Calculated properties

[DFT (r2SCAN)] tetragonal Hf₂CaSrN₄ [P4mm], +0.8% biaxial strain parallel to (001): minimum optical phonon frequency ω_min at the Γ point (imaginary modes negative) = -71.49 cm⁻¹, average electronic part of the relative permittivity = 6.016, n_avg (long-wavelength limit, mean over directions) = 2.453, birefringence Δn (ne − no) = 0.035
[hybrid DFT (HSE06)] NaLiZrF6 [P312]: volume = 14 Å³/atom
[DFT (PBEsol)] trigonal Zn₃HgMg₂Te₆ [P3m1]: directional harmonic mean hole mass ⟨1/mh*⟩⁻¹ = 0.202 m_0, G_Hill = 16.32 GPa, E_VRH = 43.46 GPa, stiffness matrix element C11 = 65.84 GPa, stiffness matrix element C12 = 32.70 GPa
[hybrid DFT (HSE06)] MnP-type NiSi [Pnma] (remark: doubtful: it includes the strain energy of another functional's geometry): formation energy per atom = -0.5 eV atom⁻¹; vs experimental value: formation enthalpy -20.6 kcal/mol (298 K)
[r2SCAN-L] zinc-blende AlP: volume = 20 Å³/atom
[MACE-MPA-0 (machine-learned potential)] cubic ZnIrFeHf [F4̄3m]: G_Hill = 64.58 GPa, E_VRH = 171.8 GPa, stiffness matrix element C11 = 210.4 GPa, stiffness matrix element C12 = 147.8 GPa, stiffness matrix element C44 = 104.5 GPa, isotropic Poisson ratio (VRH) = 0.330
[rev-vdW-DF2] SnS2 [Ibam]: volume = 29 Å³/atom
[DFT (r2SCAN)] cubic CoMn₂Ge [F4̄3m], applied [110]–[001] shear of +3% (remark: doubtful: the run may have ended in a false, metastable or unconverged electronic or spin state): magnetic moment = 2.2 μB/atom; vs experimental value: unstrained CoMn2Ge (F-43m): saturation moment per atom 0.7475 μB (polycrystal, 5 K, SQUID)
[hybrid DFT (HSE06)] hexagonal Au₃Zr [P6₃/mmc]: minimum optical phonon frequency ω_min at the Γ point (imaginary modes negative) = 31.66 cm⁻¹
[PET-OMat-S (machine-learned potential)] Ta2Nb2AsBi3 [Pmm2]: volume = 22 Å³/atom
[SevenNet-l3i5 (machine-learned potential)] monoclinic Y₂Si₂S₇ [C2/m]: bulk modulus B = 53 GPa
[PBE0] tetragonal SnSi₇ [P4̄m2], +2.4% biaxial strain parallel to (001): calculated VBM–CBM gap = 1.4 eV